Calculated properties

Formula  Symmetry  System  Functional  Remark  Result  observed
Lu2CoAl3  P63/mmc  (10-11) surface, ending in half a plane of Co over Al  r2SCAN  -  mean tensile surface stress (τ11 + τ22)/2 1.6 N/m  -
MgCd2Te3  Cc  tellurium vacancy (VTe), 4a site at (0.37, 0.08, 0.12)  HSE06  further charges may be stable  E(2+/0) - E_VBM 1.20 eV; E_CBM - E(2+/0) 0.95 eV; E(0/2−) - E_VBM 1.99 eV; E_CBM - E(0/2−) 0.16 eV  -
CaPdAl  Pbcm  (001) surface, top layer Al, then CaPd  r2SCAN  -  work function 3.92 eV  -
Ag2BeSiS4  I-4  lithium atom occupying a beryllium lattice site (LiBe), growth conditions most conducive to defect formation  r²SCAN with HSE06 band edges  -  formation energy at the VBM for charge state 0 1.18 eV; formation energy at the VBM for charge state -1 1.39 eV  -
chalcopyrite-type ZnGeP2  -  phosphorus-on-germanium antisite (PGe)  HSE06  -  E(+/0) - E_VBM 1.63 eV; donor ionization energy (+/0) 0.26 eV; acceptor ionization energy (0/−) 1.72 eV; E_CBM - E(0/−) 0.17 eV  -
Pb2O3  P21/c  -  r2SCAN  -  mean atomic volume 15.6 Å³ per atom  volume = 15.28 Å³/atom (diffraction)
LaV0.75Y0.25O3  Pnma  random-alloy phase  r²SCAN+U  -  mean nearest-neighbor V–O bond distance 2.04 Å; mean nearest-neighbor Y–O bond distance 2.20 Å  -
Ca3AsBr3  Pm-3m  (110) surface, top layer half a layer of Ca2Br2, then CaAsBr, from the bulk band edges  r²SCAN+rVV10  -  electron affinity 1.56 eV  -